DFT results

When monoclinic Bi2IBr in C2/m is calculated with r²SCAN+rVV10, the E_f is -0.4 eV atom⁻¹. When cubic RhAuRb2Cl6 in Fm-3m is calculated with r²SCAN+rVV10, the E_f is -1.3 eV atom⁻¹. We ran DFT (PBE) on monoclinic Ti5Hg3O12 in P2 and found that its E_f is -2.3 eV atom⁻¹. We ran r2SCAN meta-GGA on tetragonal HfO2 (hafnia) in I4/mmm and found that its V/N is 22 Å³/atom. Experimentally, HfO2 (P21/c) has a volume of 11.53 Å³/atom (diffraction). We ran G0W0 from r²SCAN on trigonal SnZrCl6 in P-31c and found that its computed difference between the direct and fundamental G0W0 band gaps without excitonic effects is 0.03 eV. We ran HSE06 hybrid DFT on In2GeP2 in R3m and found that its computed E_g^dir is 0.72 eV. When monoclinic Co2MnN in C2 is calculated with r2SCAN meta-GGA, the V/N is 10 Å³/atom. We ran r2SCAN meta-GGA on cubic PuBaCs2O6 in Fm-3m and found that its E_f is -2.3 eV atom⁻¹. When rhombohedral Mg(OH)Cl (magnesium hydroxychloride) in R3m is calculated with rev-vdW-DF2, the net spin moment is 0.0 μ_B/atom. We ran r²SCAN+U on monoclinic MnCsO2 in C2/c and found that its highest magnetic moment on any atom is 3.18 Bohr magnetons, its magnetic polarization J is 0.00 T and its energy change from FM to the most stable non-FM ordering is -39 meV per magnetic atom. When tetragonal Co2Sr3O7 in I4/mmm is calculated with r2SCAN meta-GGA, the modulus of elasticity in shear is 69 GPa and the Young's modulus is 177 GPa. We ran r2SCAN meta-GGA on UPt2Sn2 in P4/nmm and found that its E_f is -0.6 eV atom⁻¹. We ran r2SCAN meta-GGA on orthorhombic Bi2MnLi2 in Ibam and found that its net spin moment is 0.0 μ_B/atom. When tetragonal V4La5N10 in I4/mmm is calculated with DFT (PBE), the V/N is 14 Å³/atom. We ran a test of r²SCAN+U+rVV10's magnetic order (no splitting calculated) on monoclinic CrFeBr4 in Pc and found that its average altermagnetic splitting ⟨ΔE⟩ from HSE06 is 0.000 eV. We ran r2SCAN meta-GGA on orthorhombic MnCa2As2 in Ibam and found that its highest magnetic moment on any atom is 3.88 Bohr magnetons, its magnetic polarization J is 0.00 T and its energy change from FM to the most stable non-FM ordering is -278 meV per magnetic atom. We ran r²SCAN+U on BaLaNiCoO6 in R-3 and found that its net spin moment is 0.1 μ_B/atom. We ran DFT (PBE) on tetragonal PtRhBa in P4122 and found that its density is 11.46 g/cm3, its ΔE vs. competing phases is 38 meV/atom, its atomization energy per atom is 4.88 eV atom⁻¹ and its DOS at E_F is 0.48 per eV per atom. We ran r2SCAN meta-GGA on rhombohedral As4S3 (tetraarsenic trisulfide) in R3 and found that its net spin moment is 0.0 μ_B/atom. When orthorhombic HgSO4 (mercuric sulfate) in Pmn21 is calculated with r²SCANh, the computed electronic band gap is 2.9 eV. In the lab, it shows a band gap of 4.13 eV (298 K, UV-Vis-NIR transmittance). We ran HSE06 hybrid DFT on hexagonal GdLaF6 in P-6m2 and found that its V/N is 13 Å³/atom. When tetragonal CsLiWO4 (cesium lithium tungstate) in I-4 is calculated with r2SCAN meta-GGA, the V/N is 22 Å³/atom. We ran r²SCAN+rVV10 on FeAlCl6 in R3 and found that its density is 2.73 g/cm3, its ΔE vs. competing phases is 0 meV/atom and its atomization energy per atom is 3.57 eV atom⁻¹. When Li7N2Cl in R-3m is calculated with DD-r²SCANH, the computed electronic band gap is 3.4 eV. We ran r²SCAN0 on monoclinic LiNaCs3F5 in Cm and found that its E_f is -2.9 eV atom⁻¹. We ran r2SCAN meta-GGA on tetragonal Ni4Ta5As4 in I4/m and found that its modulus of elasticity in shear is 89 GPa and its Young's modulus is 235 GPa. We ran a learned potential, on a structure that the potential relaxed and DFT didn't on monoclinic AlI2O6F in C2/c and found that its MLIP-relaxed volume (no DFT relaxation) is 14.62 Å³/atom, its energy of formation ΔE_f from a machine-learned interatomic potential at the geometry optimized with that potential rather than DFT is -1.262 eV atom⁻¹ and its ΔE_MLIP vs. competing phases (MLIP-relaxed, not DFT-relaxed) is 70 meV/atom. When HfZrAs2Br2 in Pmm2 is calculated with r²SCAN+rVV10, the E_f is -1.2 eV atom⁻¹. When tetragonal LaO2H in I4/mcm is calculated with r²SCAN+rVV10, the modulus of elasticity in shear is 57 GPa and the Young's modulus is 152 GPa. When tetragonal AlTlI4 in I-42m is calculated with DFT (PBE), the density is 4.23 g/cm3, the ΔE vs. competing phases is 7 meV/atom and the atomization energy per atom is 2.50 eV atom⁻¹. We ran DFT (PBE) on hexagonal GdAsTe in P-62m and found that its density is 7.62 g/cm3, its ΔE vs. competing phases is 395 meV/atom, its atomization energy per atom is 3.84 eV atom⁻¹ and its DOS at E_F is 0.82 per eV per atom. When α-cristobalite SiO2 in P41212 is calculated with r2SCAN meta-GGA, the bulk elastic modulus is 15 GPa. Measurements on it find a bulk modulus of 11.5 GPa (single crystal, X-ray diffraction under pressure).